In experiments on FePO4 (P3121), the bulk modulus is 24.2 GPa (high-pressure neutron powder diffraction). When beta-quartz-type FePO4 is calculated with r²SCAN+U, the ∂E_g/∂p is 44.6 meV/GPa, the theoretical hydrostatic deformation potential of the gap (dE_g/dlnV) is -4.61 eV, the theoretical hydrostatic deformation potential of the lowest direct gap (dE/d ln V) is -4.30 eV, the relative change in magnetic moment per unit volumetric strain, (dM/M)/(dV/V) is 0.03 and the K is 103 GPa.

When Sr2ScSbO6 (C2/m, monoclinic) is calculated with r2SCAN meta-GGA, the ∂E_g/∂p is 50.6 meV/GPa, the theoretical hydrostatic deformation potential of the gap (dE_g/dlnV) is -8.04 eV, the theoretical hydrostatic deformation potential of the lowest direct gap (dE/d ln V) is -8.03 eV and the K is 159 GPa.

When K2S2 (P-62m, hexagonal) is calculated with r²SCAN+rVV10, the ∂E_g/∂p is 7.4 meV/GPa, the theoretical hydrostatic deformation potential of the gap (dE_g/dlnV) is -0.16 eV, the theoretical hydrostatic deformation potential of the lowest direct gap (dE/d ln V) is -1.08 eV and the K is 22.0 GPa.

When TmMoO4F (P21/c, monoclinic) is calculated with r2SCAN meta-GGA (remark: 4f levels left out), the ∂E_g/∂p is 4.4 meV/GPa, the theoretical hydrostatic deformation potential of the gap (dE_g/dlnV) is -0.44 eV, the theoretical hydrostatic deformation potential of the lowest direct gap (dE/d ln V) is -0.36 eV and the K is 99.6 GPa.

We ran r²SCAN+rVV10 on C22H24O16Pr2 (P-1, triclinic) (remark: 4f levels left out) and found that its ∂E_g/∂p is -158 meV/GPa, its theoretical hydrostatic deformation potential of the gap (dE_g/dlnV) is 2.76 eV, its theoretical hydrostatic deformation potential of the lowest direct gap (dE/d ln V) is 0.42 eV and its K is 17.5 GPa.

We ran r2SCAN meta-GGA on Sr2CeO4 (Pbam, orthorhombic) and found that its ∂E_g/∂p is 9.1 meV/GPa, its theoretical hydrostatic deformation potential of the gap (dE_g/dlnV) is -0.92 eV, its theoretical hydrostatic deformation potential of the lowest direct gap (dE/d ln V) is -1.21 eV and its K is 102 GPa.

We ran r2SCAN meta-GGA on NaBa4Bi3O12 (Im-3m, cubic) and found that its ∂E_g/∂p is 43.6 meV/GPa, its theoretical hydrostatic deformation potential of the gap (dE_g/dlnV) is -4.49 eV and its K is 103 GPa.

We ran r2SCAN meta-GGA on CaGa2GeO6 (C2/c, monoclinic) and found that its ∂E_g/∂p is 48.7 meV/GPa, its theoretical hydrostatic deformation potential of the gap (dE_g/dlnV) is -5.04 eV, its theoretical hydrostatic deformation potential of the lowest direct gap (dE/d ln V) is -5.00 eV and its K is 103 GPa.

We ran r2SCAN meta-GGA on Ca3InN3 (P63/m) and found that its ∂E_g/∂p is 27.1 meV/GPa, its theoretical hydrostatic deformation potential of the gap (dE_g/dlnV) is -2.17 eV, its theoretical hydrostatic deformation potential of the lowest direct gap (dE/d ln V) is -2.68 eV and its K is 80.2 GPa.

When hexagonal GdCl3 is calculated with r2SCAN meta-GGA, the ∂E_g/∂p is 77.5 meV/GPa, the theoretical hydrostatic deformation potential of the gap (dE_g/dlnV) is -2.66 eV, the theoretical hydrostatic deformation potential of the lowest direct gap (dE/d ln V) is -2.68 eV, the relative change in magnetic moment per unit volumetric strain, (dM/M)/(dV/V) is 0.00 and the K is 34.3 GPa.

When Ba2CaIn2P4 (C2/m, monoclinic) is calculated with r²SCAN+rVV10, the ∂E_g/∂p is -39.1 meV/GPa, the theoretical hydrostatic deformation potential of the gap (dE_g/dlnV) is 1.88 eV, the theoretical hydrostatic deformation potential of the lowest direct gap (dE/d ln V) is 1.93 eV and the K is 48.1 GPa.

We ran r²SCAN+rVV10 on Na3SmBr6 (R-3, rhombohedral) (remark: 4f levels left out) and found that its ∂E_g/∂p is -21.8 meV/GPa, its theoretical hydrostatic deformation potential of the gap (dE_g/dlnV) is 0.39 eV, its theoretical hydrostatic deformation potential of the lowest direct gap (dE/d ln V) is -0.08 eV and its K is 18.1 GPa.

We ran r²SCAN+U on Cs2NaVF6 (C2/m, monoclinic) and found that its ∂E_g/∂p is 19.0 meV/GPa, its theoretical hydrostatic deformation potential of the gap (dE_g/dlnV) is -0.74 eV, its theoretical hydrostatic deformation potential of the lowest direct gap (dE/d ln V) is -0.76 eV, its relative change in magnetic moment per unit volumetric strain, (dM/M)/(dV/V) is 0.01 and its K is 38.8 GPa.

When Rb3Ir2H9 (P63/mmc, hexagonal) is calculated with r2SCAN meta-GGA, the ∂E_g/∂p is 15.2 meV/GPa, the theoretical hydrostatic deformation potential of the gap (dE_g/dlnV) is -0.29 eV, the theoretical hydrostatic deformation potential of the lowest direct gap (dE/d ln V) is -0.55 eV and the K is 19.2 GPa.

We ran r²SCAN+rVV10 on C16H12AgClN2O4S (P-1, triclinic) and found that its ∂E_g/∂p is -53.4 meV/GPa, its theoretical hydrostatic deformation potential of the gap (dE_g/dlnV) is 0.70 eV, its theoretical hydrostatic deformation potential of the lowest direct gap (dE/d ln V) is 0.67 eV and its K is 13.0 GPa.

We ran r²SCAN+rVV10 on Sr2Ca2Sb2S (I4/mmm, tetragonal) and found that its ∂E_g/∂p is -34.4 meV/GPa, its theoretical hydrostatic deformation potential of the gap (dE_g/dlnV) is 1.44 eV, its theoretical hydrostatic deformation potential of the lowest direct gap (dE/d ln V) is 1.23 eV and its K is 41.9 GPa.

We ran r²SCAN+rVV10 on PaBr4 (I41/amd, tetragonal) and found that its ∂E_g/∂p is -12.5 meV/GPa, its theoretical hydrostatic deformation potential of the gap (dE_g/dlnV) is 0.41 eV, its theoretical hydrostatic deformation potential of the lowest direct gap (dE/d ln V) is 0.33 eV, its relative change in magnetic moment per unit volumetric strain, (dM/M)/(dV/V) is 0.16 and its K is 33.0 GPa.

When NdCuSe2 (P21/c, monoclinic) is calculated with r2SCAN meta-GGA (remark: 4f levels left out), the ∂E_g/∂p is -4.5 meV/GPa, the theoretical hydrostatic deformation potential of the gap (dE_g/dlnV) is 0.30 eV, the theoretical hydrostatic deformation potential of the lowest direct gap (dE/d ln V) is 0.30 eV and the K is 66.7 GPa.

We ran r²SCAN+rVV10 on TlBr3 (C2/m, monoclinic) and found that its ∂E_g/∂p is -72.7 meV/GPa, its theoretical hydrostatic deformation potential of the gap (dE_g/dlnV) is 1.03 eV, its theoretical hydrostatic deformation potential of the lowest direct gap (dE/d ln V) is 1.21 eV and its K is 14.2 GPa.

We ran r²SCAN+rVV10 on AuAlS2 (Ibam, orthorhombic) and found that its ∂E_g/∂p is -184 meV/GPa, its theoretical hydrostatic deformation potential of the gap (dE_g/dlnV) is 5.07 eV, its theoretical hydrostatic deformation potential of the lowest direct gap (dE/d ln V) is 2.64 eV and its K is 27.6 GPa.

We ran r²SCAN+rVV10 on SnClF (Pnma, orthorhombic) and found that its ∂E_g/∂p is -119 meV/GPa, its theoretical hydrostatic deformation potential of the gap (dE_g/dlnV) is 2.26 eV, its theoretical hydrostatic deformation potential of the lowest direct gap (dE/d ln V) is 3.11 eV and its K is 19.0 GPa.

We ran r²SCAN+rVV10 on Fr2TeBr4Cl2 (I4/mmm, tetragonal) and found that its ∂E_g/∂p is -157 meV/GPa, its theoretical hydrostatic deformation potential of the gap (dE_g/dlnV) is 2.29 eV, its theoretical hydrostatic deformation potential of the lowest direct gap (dE/d ln V) is 1.22 eV and its K is 14.6 GPa.

When MnGa2Se3S (P1) is calculated with r2SCAN meta-GGA, the ∂E_g/∂p is 52.8 meV/GPa, the theoretical hydrostatic deformation potential of the gap (dE_g/dlnV) is -2.12 eV, the theoretical hydrostatic deformation potential of the lowest direct gap (dE/d ln V) is -2.54 eV, the relative change in magnetic moment per unit volumetric strain, (dM/M)/(dV/V) is 0.06 and the K is 40.1 GPa.

When C12H12CuN2O6S (C2/c, monoclinic) is calculated with r²SCAN+rVV10, the ∂E_g/∂p is 58.7 meV/GPa, the theoretical hydrostatic deformation potential of the gap (dE_g/dlnV) is -1.07 eV, the theoretical hydrostatic deformation potential of the lowest direct gap (dE/d ln V) is -1.08 eV and the K is 18.3 GPa.

We ran r²SCAN+U on NbVF6 (P-1, triclinic) and found that its ∂E_g/∂p is 38.5 meV/GPa, its theoretical hydrostatic deformation potential of the gap (dE_g/dlnV) is -0.38 eV, its theoretical hydrostatic deformation potential of the lowest direct gap (dE/d ln V) is 1.36 eV, its relative change in magnetic moment per unit volumetric strain, (dM/M)/(dV/V) is 0.00 and its K is 10.0 GPa.

When MgH4C4O6 (I222, orthorhombic) is calculated with r2SCAN meta-GGA, the ∂E_g/∂p is -58.5 meV/GPa, the theoretical hydrostatic deformation potential of the gap (dE_g/dlnV) is 2.72 eV, the theoretical hydrostatic deformation potential of the lowest direct gap (dE/d ln V) is 2.20 eV and the K is 46.5 GPa.

We ran r2SCAN meta-GGA on Li6Si2O7 (P-421m, tetragonal) and found that its ∂E_g/∂p is 44.8 meV/GPa, its theoretical hydrostatic deformation potential of the gap (dE_g/dlnV) is -3.85 eV, its theoretical hydrostatic deformation potential of the lowest direct gap (dE/d ln V) is -3.77 eV and its K is 86.1 GPa.

We ran r²SCAN+rVV10 on Ba2SiS4 (Ama2) and found that its ∂E_g/∂p is -7.0 meV/GPa, its theoretical hydrostatic deformation potential of the gap (dE_g/dlnV) is 0.26 eV, its theoretical hydrostatic deformation potential of the lowest direct gap (dE/d ln V) is 1.34 eV and its K is 36.4 GPa.

When NaAgHfCl6 (P-31c, trigonal) is calculated with r²SCAN+rVV10, the ∂E_g/∂p is -33.9 meV/GPa, the theoretical hydrostatic deformation potential of the gap (dE_g/dlnV) is 0.82 eV, the theoretical hydrostatic deformation potential of the lowest direct gap (dE/d ln V) is 0.91 eV and the K is 24.3 GPa.

When In3AsS3 (Cm, monoclinic) is calculated with r²SCAN+rVV10, the ∂E_g/∂p is 89.4 meV/GPa, the theoretical hydrostatic deformation potential of the gap (dE_g/dlnV) is -2.76 eV, the theoretical hydrostatic deformation potential of the lowest direct gap (dE/d ln V) is -1.94 eV and the K is 30.9 GPa.

When Ca2SiO4 (P21/c) is measured, the bulk modulus is 103 GPa (powder). We ran r2SCAN meta-GGA on α′H-Ca2SiO4 and found that its ∂E_g/∂p is 55.2 meV/GPa, its theoretical hydrostatic deformation potential of the gap (dE_g/dlnV) is -6.00 eV, its theoretical hydrostatic deformation potential of the lowest direct gap (dE/d ln V) is -6.00 eV and its K is 109 GPa.

We ran r2SCAN meta-GGA on Zr2FePdBi2 (I-42d, tetragonal) and found that its ∂E_g/∂p is 5.5 meV/GPa, its theoretical hydrostatic deformation potential of the gap (dE_g/dlnV) is -0.68 eV, its theoretical hydrostatic deformation potential of the lowest direct gap (dE/d ln V) is -1.29 eV and its K is 124 GPa.